{"formula": "AuSr2P", "sg": "R-3m, #166", "xc": "PET-OMat-S (machine-learned potential)", "atomic volume [A^3/atom]": 32}
{"formula": "ZnMgO2", "sg": "P4/mmm, #123", "case": "at 15 GPa", "experimental value": "ZnMgO2 (alloy, P63mc): band gap = 4.5 eV (film)", "xc": "HSE06 hybrid DFT", "calculated lowest direct bandgap [eV]": 5.266}
{"formula": "TiBa2S2Se2", "sg": "I4/mmm, #139", "case": "using the Ba2HfS2Se2 cell parameters", "xc": "r2SCAN meta-GGA", "calculated lowest direct bandgap [eV]": 0.237}
{"formula": "CuNiTe", "sg": "P4/nmm, #129", "xc": "HISS", "calculated bandgap energy [eV]": 0.0}
{"formula": "Rb2GeSeTe", "sg": "P21/m, #11", "case": "using the K2GeSeTe cell parameters", "xc": "DFT (PBEsol)", "remark": "without LO-TO splitting", "highest phonon wavenumber at q = 0 (without LO–TO splitting) [1/cm]": 263}
{"formula": "PtSnTaS6", "sg": "Cm, #8", "xc": "rVV10", "atomic volume [A^3/atom]": 22}
{"formula": "Ga2AlZr", "sg": "P4/mmm, #123", "xc": "HSE06 hybrid DFT", "remark": "without LO-TO splitting", "highest phonon wavenumber at q = 0 (without LO–TO splitting) [1/cm]": 290}
{"formula": "ZnN2F2", "sg": "C2/m, #12", "case": "at 2 GPa", "xc": "HSE06+D3(BJ)", "remark": "without LO-TO splitting", "highest phonon wavenumber at q = 0 (without LO–TO splitting) [1/cm]": 2490}
{"formula": "Al2GaYN4", "sg": "Pmm2, #25", "case": "uniaxially strained by +3.6% along [010], zero transverse strain", "xc": "MACE-MPA-0+D3(BJ) (machine-learned potential)", "frequency of the lowest Γ-point optical mode (negative values denote imaginary frequencies) [1/cm]": 102.7}
{"formula": "CoPdO2 delafossite", "case": "biaxially strained by +0.8% in the (10-10) plane", "xc": "r2SCAN meta-GGA", "D(E) averaged from about 0.2 eV below to about 0.2 eV above EF [states/eV per atom]": 0.129, "strain energy [meV atom⁻¹]": 1.908, "average in-plane stress (tensile positive) [GPa]": 3.782}
{"formula": "Heusler Co2FeSn", "sg": "Fm-3m", "xc": "r²SCAN+rVV10", "atomic volume [A^3/atom]": 13}
{"formula": "CoMg4", "sg": "I4/m, #87", "xc": "r2SCAN meta-GGA", "remark": "without LO-TO splitting", "highest phonon wavenumber at q = 0 (without LO–TO splitting) [1/cm]": 309}
{"formula": "Zn3Hg3Se4Te2", "sg": "Cm, #8", "case": "at 1 GPa", "xc": "Stillinger-Weber (force field)", "remark": "without LO-TO splitting", "highest phonon wavenumber at q = 0 (without LO–TO splitting) [1/cm]": 305}
{"formula": "A15 AuV3", "case": "biaxially strained by +2.4% in the (001) plane", "experimental value": "unstrained AuV3 (Pm-3m): volume = 15.57 Å³/atom (diffraction)", "xc": "r2SCAN meta-GGA", "atomic volume [A^3/atom]": 15}
{"formula": "Al4P3As", "sg": "I-42m", "xc": "DFT (PBEsol)", "atomic volume [A^3/atom]": 21}
{"formula": "SnBi2CaO6", "sg": "R3, #146", "xc": "HSE06 hybrid DFT", "atomic volume [A^3/atom]": 15}
{"formula": "Al3In2As3P2", "sg": "R3m, #160", "xc": "HSE06 hybrid DFT", "frequency of the lowest Γ-point optical mode (negative values denote imaginary frequencies) [1/cm]": 44.00}
{"formula": "Y2C3N6", "sg": "C2/m, #12", "case": "biaxially strained by +2.4% in the (001) plane", "xc": "DFT (PBEsol)", "frequency of the lowest Γ-point optical mode (negative values denote imaginary frequencies) [1/cm]": 102.0, "relative permittivity εr (electronic contribution, averaged over directions)": 4.526, "directionally averaged long-wavelength refractive index": 2.127}
{"formula": "Pb6S5", "sg": "C2/m", "case": "-1% biaxial strain in the (001) plane", "xc": "PET-OMAD-S (machine-learned potential)", "atomic volume [A^3/atom]": 27}
{"formula": "Al2Ga2P3As", "sg": "Pmm2, #25", "xc": "HISS", "calculated lowest direct bandgap [eV]": 2.558}
{"formula": "AgCuAu2Ba4As4", "sg": "Imm2, #44", "xc": "DFT (PBEsol)", "formation energy from the elements [eV per atom]": -0.9}
{"formula": "NbGaBa2O6", "sg": "Fm-3m, #225", "xc": "HSE06 hybrid DFT", "calculated bandgap energy [eV]": 4.8}
{"formula": "Li6YLuBi4", "sg": "C2/m", "xc": "r²SCAN+D3(BJ)", "atomic volume [A^3/atom]": 22}
{"formula": "Al2PdCuHf2", "sg": "C2/m, #12", "xc": "r2SCAN meta-GGA", "formation energy from the elements [eV per atom]": -0.6}